| formula | symmetry | case | theory | remark | result | expt. |
|---|---|---|---|---|---|---|
| ordered ZnTe₀.₇₅S₀.₂₅ | P4̄3m | - | DFT (PBE) | - | volume 26.9 Å³ per atom | - |
| Al₅InP₆ | Cm | - | DFT (PBE) | - | hole mass (harmonic mean over directions) 0.329 m_e | - |
| ScBiSb₂Se₃Te₃ | - | lead dopant on an antimony site (next to 2 Se and 4 Te) in a sheet, substitution level 1/4 | DFT (PBE) | doubtful | substitution energy 0.06 eV | - |
| ordered Ta₀.₂₅Nb₀.₇₅P | C2 | - | MACE-MPA-0 (machine-learned potential) | - | volume 15.5 Å³ per atom | - |
| Co₃NiSi₈ | I4/mmm | neutral oxygen in an interstitial position, supercell of 24 atoms | DFT (PBE) | - | density of states within about 0.4 eV of the Fermi level 0.238 states/eV per atom | - |
| MgHg3ZnTe5 | Imm2 | (100) surface, 4.5 Å film | optB88-vdW | - | electron affinity 3.54 eV | - |
| brookite titanium dioxide | - | - | DFT (PBEsol) | - | lattice constant a 5.120 Å; lattice constant b 9.173 Å; lattice constant c 5.443 Å; density 4.150 g/cm³; mean distance to the nearest neighbour 1.876 Å; shortest distance between two atoms 1.857 Å | a = 5.138 Å (single crystal, 298 K, single-crystal X-ray diffraction, on the paper's own axes), density 4.133 g/cm³ (brookite, 298 K, calculated from X-ray cell) |
| CsAuTe | Pmma | As substituting for Te, under -2.4% of biaxial strain in the (001) plane, 1 in 8 | PET-OMat-S+D3(BJ) (machine-learned potential) | - | substitution energy 1.33 eV | - |